Computed values

At the DFT (PBEsol) level, Ta2CN (P3m1) (ε_biax = -3% in the (0001) plane, all other strains zero) (remark: without LO-TO splitting) shows a highest zone-center phonon frequency of 765 cm⁻¹.

According to DFT (r2SCAN), CuO (copper oxide) (P4_2/mmc) has a volume of 10.8 Å³ per atom. Experiment gives CuO (C2/c) a volume of 10.13 Å³/atom (diffraction).

At the MACE-MPA-0 (machine-learned potential) level, intermetallic TaMo2Mn (Immm) shows a formation energy of -0.01 eV per atom.

At the optB88-vdW level, ordered HfS0.5Se0.5Te (Pm) shows a formation energy of -1.27 eV per atom.

According to HSEsol, intermetallic AlCu (P6/mmm) (+2.4% strain applied along the [1-100] axis) has a lowest optical phonon at the zone centre (negative if imaginary) of 75.70 cm⁻¹.

According to DFT (PBEsol), RuGe (Pm-3m) has a bulk modulus of 236 GPa.

According to TPSSh, Rb2CaMgAs2 (rubidium calcium magnesium arsenide) (P-4m2) has a calculated smallest direct gap of 1.926 eV.

According to SevenNet-l3i5 (machine-learned potential), intermetallic RhAuCuZn (Pmmm) has a formation energy of -0.17 eV per atom.

According to MACE-MPA-0+D3(BJ) (machine-learned potential), YGaO3 (yttrium gallium oxide) (Pcca) (remark: without LO-TO splitting) has a highest zone-center phonon frequency of 709 cm⁻¹.

At the hybrid DFT (HSE06) level, SrRuTeO6 (P312) (-1.6% uniaxial strain along [0001]) shows a volume of 13.9 Å³ per atom.

According to hybrid DFT (HSE06), PbYAgS2Se (Cmcm) (remark: without LO-TO splitting) has a highest zone-center phonon frequency of 271 cm⁻¹.

At the SevenNet-l3i5 (machine-learned potential) level, ordered Pb2CdSe1.5Te1.5 (Cm) (remark: without LO-TO splitting) shows a highest zone-center phonon frequency of 133 cm⁻¹.